| formula | space group | system | theory | remark | result | experiment |
|---|---|---|---|---|---|---|
| InGaO3 | #36 | (010) in-plane biaxial strain of +1% | rev-vdW-DF2 | - | atomic volume 13 A^3/atom | unstrained InGaO3 (P63/mmc): volume 11.42 Å³/atom (diffraction) |
| RuPtCuAl3 | Pmm2 | - | WC | - | N(E) within ~0.2 eV of EF 0.764 states/eV per atom; spin polarisation of the electronic states near the Fermi level -16.33 %; maximum spin magnetic moment on a single atom 0.581 μB | - |
| Ta5VPt2 | #115 | - | MS-B86bl | - | calculated bandgap 0.0 eV | - |
| rock-salt YN | Fm-3m | +1.6% biaxial strain in the (110) plane | MACE-MPA-0+D3(BJ) (machine-learned potential) | - | atomic volume 15 A^3/atom | unstrained YN (Fm-3m): volume 14.65 Å³/atom (diffraction) |
| Au5PS4Cl2 | #8 | - | MACE-MPA-0 (machine-learned potential) | without LO-TO splitting | ω_max(Γ) 502 cm^-1 | - |
| UCo2Ni2In | Imm2 | - | DFT-r2SCAN | - | N(E) within ~0.2 eV of EF 0.732 states/eV per atom | - |
| CaSbTe2F | #129 | - | DFT (LDA) | - | atomic volume 26 A^3/atom | - |
| AgSbO | #62 | - | DFT-r2SCAN | - | ΘD (elastic) 114.0 K | - |
| BaSr3Pt4Te4 | C2/m | +1% uniaxial strain along [010], other dimensions held | DFT-r2SCAN | - | average distance from each atom to its closest neighbor 2.923 Å; distance from barium to the closest atom in its first coordination shell 3.487 Å; distance from Ba to its farthest first-shell neighbor 3.539 Å | - |
| HfTiMoS6 | #146 | - | DFT (LDA) | - | calculated bandgap 0.0 eV | - |
| PdAgCuS4 | #74 | - | WC | doubtful: it includes the strain energy of another functional's geometry | heat of formation -0.1 eV per atom | - |
| L12 TaCo3 | - | - | PBEsol+DMFT | - | largest lasting magnetic moment of any d shell in the paramagnetic regime 0.213 μB; highest instantaneous on-site magnetic moment of the d electrons 1.439 μB; effective mass enhancement 1.485 | - |
| YZrPt6 | #123 | - | HISS | - | atomic volume 16 A^3/atom | - |
| SnPb7Se4Te4 | Pm | -0.8% biaxial strain in the (010) plane | GFN1-xTB (tight binding) | - | strain energy 1.702 meV per atom; mean in-plane stress σ∥ (positive = tensile) -1.263 GPa | - |
| Rb4IrS4 | #12 | in the unit cell of Cs4IrS4 | DFT-PBEsol | - | polycrystalline longitudinal sound velocity 2.288 km s⁻¹; speed of sound (shear waves, polycrystal) 1.284 km s⁻¹; ΘD (elastic) 131.0 K | - |
| Zn5HgS6 | P1 | - | GLLB-SC | - | electron effective mass m* 0.16 mₑ | - |
| WSbBi | I4/mmm | +0.8% uniaxial strain along [001] | SCAN | - | N(E) within ~0.2 eV of EF 0.414 states/eV per atom | - |
| Zr3S2Se2Te2 | P-3m1 | -2% biaxial strain in the (0001) plane | HSE06+D3(BJ) | - | calculated bandgap 0.0 eV | - |
| CoCuAuNi2 | #99 | - | DFT-r2SCAN | - | net magnetic moment μ 0.6 μB per atom | - |
| Co3Ni | #139 | - | DFT-PBEsol | - | atomic volume 10 A^3/atom | - |
| MnAl2TiO6 | #146 | (0001) in-plane biaxial strain of -1% | rigid-ion Morse (force field) | not the ground state | strain energy 2.808 meV per atom; mean in-plane stress σ∥ (positive = tensile) -4.715 GPa | - |
| MnFe2Ni8 | #12 | +2.4% [100] uniaxial strain | PET-OMat-S (machine-learned potential) | - | strain energy 3.736 meV per atom; uniaxial stress (tension positive) 4.347 GPa | - |
| Fe3Ni | Immm | on the lattice of Fe3Pt | DFT (LDA) | - | calculated bandgap 0.0 eV | - |
| PrScSb | #139 | - | DFT-PBEsol | doubtful | N(E) within ~0.2 eV of EF 3.060 states/eV per atom | - |
| orthorhombic ZnGeN2 | Pna21 | +2% uniaxial strain along [001] | DFT-PBEsol | - | atomic volume 11 A^3/atom | unstrained ZnGeN2 (Pna21): volume 11.40 Å³/atom (diffraction) |
| C28H24N2O4S4 | P-1 | at 1.5 GPa | HSE06+D3(BJ) | doubtful: the cell isn't fully relaxed | electron effective mass m* 1.74 mₑ | - |
| HfZrIr2Co2Pb2 | #115 | - | DFT (LDA) | doubtful: it includes the strain energy of another functional's geometry | heat of formation -0.2 eV per atom | - |
| Zr4Ti4ZnAg3 | #107 | - | DFT-HSE06 | - | N(E) within ~0.4 eV of EF 0.504 states/eV per atom | - |
| MgHgZn2TeSe3 | #8 | (001) in-plane biaxial strain of -3% | DFT-PBEsol | - | atomic volume 26 A^3/atom | - |
| NaHg | Cmcm | - | DFT-r2SCAN | - | cell parameter a 7.185 Å; b 10.72 Å; c-axis lattice parameter 5.201 Å; density ρ 7.412 g/cm3; average distance from each atom to its closest neighbor 3.078 Å; shortest Hg nearest-neighbor distance 3.024 Å | a = 7.19, b = 10.79, c = 5.21 Å (diffraction, on the paper's own axes) |
| Sc3AlN4 | #11 | - | DFT-r2SCAN | - | density ρ 4.231 g/cm3; average distance from each atom to its closest neighbor 2.170 Å; cell parameter a 5.402 Å; b 3.113 Å; c-axis lattice parameter 10.32 Å; interaxial angle β in the conventional cell 99.68 ° | - |
| Pt4GeS5 | #166 | - | PET-OMat-S (machine-learned potential) | - | Hill shear modulus 30.50 GPa; Young's modulus E in the Hill approximation 83.99 GPa; elastic stiffness c11 160.3 GPa; elastic stiffness c12 96.36 GPa; elastic stiffness c13 99.56 GPa; elastic stiffness c33 122.9 GPa | - |